Experiment gives PdCu3 (P4/mmm) a volume of 12.50 Å³/atom (diffraction). PdCu3 in Cmcm, No. 63 was studied in AM05, where its average volume per atom equals 12.3 Å³ per atom.
Within HSE, LuSc2InN in P4/mmm, No. 123 is found to have a calculated E_gap of 0.00 eV.
Within HSE06+BSE, ordered ZnGa0.5Al1.5O4 in R-3m, No. 166 (+2.4% (0001) biaxial strain, out-of-plane dimension fixed) is found to have a refractive index n at 589 nm with electron-hole interaction of 1.912.
Ca2SnO4 (dicalcium stannate) in Pbam, No. 55 was studied in HSE (remark: without LO-TO splitting), where its top zone-centre optical mode equals 635 1/cm.